Calculated properties

With GGA-PBEsol, we obtain for Cd on the In site (10-fold site) in BaRh2In9 (P6/mmm) (1 of 18 replaced) a substitution energy of 0.01 eV. Calculations on neutral interstitial Cu in KScTl2I6 (R3) (30-atom simulation cell) with GGA-PBEsol yield a total spin moment per cell of 1 μB and a largest atomic spin magnetic moment of 0.256 μB. With GGA-PBEsol, we obtain for Hg2InSe (C2/m) an enthalpy of formation of -0.18 eV per atom. With r²SCAN+SOC, we obtain for MgPd5Al4(110) surface (P4/mmm) (t_film = 8.6 Å) (remark: doubtful: it includes the strain energy of another functional's geometry) a surface energy γ of 1.33 J m-2. With GGA-PBEsol, we obtain for Sc on the Ca site in Ca2Pd6As3 (P31m) (1 of 6 replaced) a substitution energy of 0.32 eV. Calculations on BaAsF(001) surface (Cmcm) (t_film = 10.7 Å) with HSE yield an electronic density of states near the Fermi level (within about 0.2 eV) of 0.135 states/eV per atom. With r²SCAN, we obtain for a neutral Br vacancy (3-fold site) in Cs2ThBr5I (I4mm) (36-atom cell, from the pure elements) a ΔEf of 4.15 eV. Measurements on RbFeMo2O8 (P-3) find an ordered moment of 3.9 μB (for Fe, 2 K, neutron diffraction). With HSEsol, we obtain for RbFeMo2O8 (rubidium iron molybdate) (P-3) (remark: not the ground state) a largest atomic spin magnetic moment of 4.190 μB.